Computed values

At the PBE+D3 level, α-VIr shows a unit-cell parameter a of 5.763 angstrom, a unit cell dimension b of 6.681 angstrom and a unit-cell parameter c of 2.783 angstrom. In the lab, it shows a = 5.791, b = 6.756, c = 2.796 Å (diffraction, on the paper's own axes).
According to BEEF-vdW, CoSb2O6 (space group P42/mnm) (remark: in its own antiferromagnetic order) has a magnetic moment of 0.00 μB per atom.
According to optB88-vdW, Heusler Ru2MnSi has a unit-cell parameter a of 5.915 angstrom. In experiments on it, a = 5.887 Å (powder).
According to LDA, La4FeSb2Se10 (space group Pbcm, no. 57) has a volume of 23.5 A^3/atom. In experiments on it, the volume is 25.19 Å³/atom (293 K, diffraction).
According to r2SCAN0, Yb (space group Fm-3m, no. 225) has a unit-cell parameter a of 5.580 angstrom. Measurements on it find a = 5.46 Å (fcc, 298 K).
According to SCAN, YCu2 (space group Imma, no. 74) has a heat of formation of -0.30 eV/atom.
According to PBE0, GdScO3 (space group Pnma) (remark: in its own antiferromagnetic order) has a magnetic moment of 0.00 μB per atom.
According to vdW-DF-cx, HoPt2 (space group Fd-3m, no. 227) has a unit-cell parameter a of 7.579 angstrom. In the lab, it shows a = 7.586 Å (diffraction).
At the rVV10 level, 2-MnP4 (space group P-1) shows a calculated direct gap Eg^dir of 0.52 eV. Measurements on MnP4 (monoclinic 8-layer (8L), C2/c) find a band gap of 0.28 eV (single crystal, thermal gap, twice the resistivity activation energy, resistivity vs temperature).
At the HSEsol level, MnGeO3 (space group Pbca) (remark: in its own antiferromagnetic order) shows a magnetic moment of 0.00 μB per atom.
At the G0W0@HSE06 level, NaBaP3O9 (space group P2_12_12_1, no. 19) (structure from r2SCAN relaxation) shows a calculated direct gap Eg^dir of 9.69 eV.
At the PBEsol level, mullite-type Bi2Fe4O9 shows a unit-cell parameter a of 7.913 angstrom, a unit cell dimension b of 8.429 angstrom and a unit-cell parameter c of 5.925 angstrom. When it is measured, a = 7.905, b = 8.428, c = 6.005 Å (diffraction, on the paper's own axes).
At the RPBE level, monoclinic CuO (space group C2/c, no. 15) (remark: the same as without the splitting, since it is a metal in RPBE) shows a highest Γ phonon frequency (with NAC) of 499 cm⁻¹.
According to vdW-DF-cx, C15 LaRh2 (space group Fd-3m, no. 227) has a volume of 18.2 A^3/atom. Experimentally, LaRh2 (Fd-3m) has a volume of 18.49 Å³/atom (diffraction).
At the rev-vdW-DF2 level, β-FeB (space group Pnma) shows a unit-cell parameter a of 5.388 angstrom, a unit cell dimension b of 2.938 angstrom and a unit-cell parameter c of 3.976 angstrom. As measured, FeB (Pnma) has a = 5.502, b = 2.948, c = 4.06 Å (300 K, diffraction, on the paper's own axes).
At the vdW-DF3-opt2 level, SmAlO3 perovskite shows an aggregate shear modulus of 118 GPa, an orientation-averaged Young's modulus of 293 GPa, a ν_iso of 0.244, a single-crystal elastic constant C11 of 298 GPa, a single-crystal elastic constant C12 of 103 GPa and a single-crystal elastic constant C13 of 114 GPa. Experiment gives SmAlO3 (Pnma) a shear modulus of 123 GPa (perovskite, isotropic aggregate value).
At the vdW-DF-cx level, K2AgIn3Se6 (space group C2/c) shows a heat of formation of -0.71 eV/atom.
According to vdW-DF3-opt2, Reuss's bound, as under hydrostatic pressure, PbBrF (space group P4/nmm, no. 129) has a bulk modulus of 46 GPa.
At the r2SCANh level, rock-salt BaS (space group Fm-3m) shows a volume of 33.2 A^3/atom. Experimentally, it has a volume of 32.58 Å³/atom (diffraction).
At the HSE06 with spin-orbit coupling level, SrMgF4 (space group P21) (on the r2SCAN structure) shows a calculated VBM–CBM gap of 9.09 eV.
According to BEEF-vdW, CdMoTeO6 (space group P-42_1m, no. 113) has a heat of formation of -1.53 eV/atom.
At the optB88-vdW level, SbF3 (space group Ama2, no. 40) shows a heat of formation of -2.45 eV/atom. In the lab, it shows a formation enthalpy of -916 kJ/mol (298 K).
According to SCAN, CsBi4Te6 (space group C2/m, no. 12) has a unit-cell parameter a of 52.104 angstrom, a unit cell dimension b of 4.418 angstrom, a unit-cell parameter c of 14.494 angstrom and a unit cell parameter beta of 100.89 deg. Experimentally, CsBi4Te6 (C2/m) has a = 51.92, b = 4.402, c = 14.512 Å (single crystal, 293 K, single-crystal X-ray diffraction, on the paper's own axes).
According to PBEsol, NaBa2Cu3S5 (space group C2/m, no. 12) has a heat of formation of -1.06 eV/atom.